Calculated properties

Al2 Co3 O12 Si3 [No. 230] | AM05 | cell length a 11.431 Å [lab value: a = 11.46 Å (diffraction)]
FeB-type MnB | r2SCAN0 | cell length a 5.953 Å | lattice parameter b 2.967 Å | unit cell dimension c 4.357 Å [lab value: a = 5.539, b = 2.962, c = 4.127 Å (single crystal, 295 K, single-crystal X-ray diffraction, on the paper's own axes)]